compound  symmetry  system  method  remark  result  experimental value
amorphous InGaZnO_x (In/Ga/Zn molar ratio 5/1/6)  -  Zn atom (bonded to 4 O; to 5 O without the defect; 2.59 Å from the defect) at an O vacancy holding one H (charge +1; as H on metal; the missing O was bonded to 2 In and 2 Zn; nearest metals Zn at 2.2 Å, In at 2.2 Å, Zn at 2.6 Å, Zn at 2.6 Å and In at 2.7 Å)  r2SCAN  not checked against measurements; a learned potential made the glass; without the cell's charged background, about 0.2 eV higher per unit of positive charge; with the core hole its sign may differ  initial-state Zn 1s binding-energy shift (relative to its element's mean in the defect-free film) 0.56 eV; initial-state Zn 1s binding-energy shift (relative to the same atom without the defect) 0.46 eV  -
amorphous TiO2 with 4.1 OH per nm²  -  HfCl4 adsorbed on a full inhibitor layer of acetic acid (bound by AcOH + OH* → C2H3O2* + H2O; 4.1 per nm²), less one molecule per cell,, 1.46 nm² cell, gas at 10 Pa  transition-state theory on HSE06-D3(BJ)//r²SCAN+rVV10  not checked against measurements; one patch of a glass that a learned potential made; with estimated vibrations  log10 of the equilibrium fractional coverage by the intact molecule, ignoring reactions (250 °C) -0.4  -
clean AlN(10-10)  -  surface Al atom (bonded to 3 N, and to Cl of the adsorbate; 0.1 Å above the adsorbate-free surface's top heavy atom) beside the adsorbed product of the step MoO2Cl2 → MoO2Cl* + Cl*, coverage 1.08 per nm²  HSE06 ΔSCF on r²SCAN+rVV10 geometries  its lab check passed, but had no case like this; its calibration, in a metal, may not carry over; the product may have lower forms  core-level Al 2p3/2 binding energy (from the vacuum level of the adsorbate-free surface, calibrated to one measured line) 78.41 eV  -
H2O + SiH(OH)2(OSiH3) reaction yielding SiH3(OH) + SiH(OH)3 in water  -  undissociated molecules at 1 mol/L in pure water, no explicit solvent  ωB97M-V/C-PCM//B3LYP-D4  checked against only a few measurements  Gibbs energy of reaction at 25 °C 4.9 kJ/mol  -
low-density amorphous structure of InGaZnO4 at 5.53 grams per cubic centimetre  -  Ga atom (bonded to 4 O at 1.78 to 1.90 Å), defect-free, quenched sample 5  r2SCAN  such values missed their lab check; a learned potential made the glass  quadrupole coupling C_Q of ⁷¹Ga 18.0 MHz; field-gradient asymmetry η 0.50  -
α-quartz silica  P3221, trigonal  point defect H_i, charge -1, C1 symmetry  RPBE at r²SCAN's lattice  -  bond length H-Si (at the defect) 1.509 Å  -
Rh5B4  P63/mmc  -  r2SCAN  -  lattice constant a 3.317 Å; lattice constant c 20.323 Å  a = 3.306, c = 20.394 Å (diffraction)
TiN(111):NH (one NH in each N site of the next layer to grow)  -  reaction N-H* + RuO4 → N* and (RuO4·H)*, 0.93 nm² cell, gas at 10 Pa  transition-state theory on r²SCAN+rVV10  this method missed its lab check on sticking probabilities; a structure isn't fully relaxed; includes a rearrangement of the surface; the product can fall back, so it assumes a further step that takes 1 s  log10 of the net rate per site in s⁻¹, ignoring competing reactions (150 °C) 1.2; log10 of the net rate per site in s⁻¹, ignoring competing reactions (250 °C) 1.1; log10 of the net rate per site in s⁻¹, ignoring competing reactions (350 °C) 1.0; log10 of the net rate per site in s⁻¹, ignoring competing reactions (450 °C) 1.0  -